crystal; symmetry; method; remark; ΔHf [eV/atom]; observed
HgSrKP; F4̄3m; WC; -; -0.5; -
Sr₂LiPO; P4/mmm; r2SCAN; -; -1.8; -
CoGe4; Ccce; TM; doubtful: it includes the strain energy of another functional's geometry; -0.1; -
AlHf₂Zr₃C₂; P3m1; PBEsol; -; -0.6; -
BaBeSnO4; Cm; LDA; -; -2.6; -
ordered CdSnAs₀.₅P₁.₅; C2; WC; -; -0.1; -
Ag₄NaI₅; I4/mmm; PBEsol+D3(BJ); -; -0.7; -
Pt₈TaHf₃; Immm; r2SCAN; -; -1.0; -
AlPd₅; C2/m; r²SCAN-L; -; -0.4; -
Ag₈Ni; I4/mmm; HSE06; -; 0.1; -
L12 ZrAl3; Pm-3m; revTPSS; -; -0.5; ZrAl3 (D023 tetragonal (tI16), I4/mmm): formation enthalpy -206.4 kJ/mol (298 K, solution calorimetry in liquid Al)
ordered K₀.₅Na₀.₅TaO₃; Fm3̄m; MACE-MPA-0+D3(BJ) (machine-learned potential); -; -2.9; -
InAl2BSb4; Amm2; r2SCAN; -; 0.1; -
TiNbN₂; Pmc2₁; PBEsol; -; -1.4; -
HfIr2Ga; I4/mmm; HSE06; -; -1.0; -
AgYSe₂; P3̄m1; LDA; -; -1.2; -
In₄N₂AsSb; Pmm2; BEEF-vdW; -; 0.2; -
1T-CrTe₂; -; rVV10; -; -0.1; -
Rh₃HfB; Pm3̄m; MS2; -; -0.7; -
In6LuScO2; Fm-3m; PBEsol; -; -0.4; -
In₄HgP₄Se; R3m; WC; doubtful: it includes the strain energy of another functional's geometry; -0.2; -
Sn₂YLi; I4/mmm; PET-OMat-S (machine-learned potential); -; -0.5; -
Pt₄BP; P4/mmm; PBEsol; -; -0.3; -
PbHg4Te3Se2; C2/m; HSE06; -; -0.2; -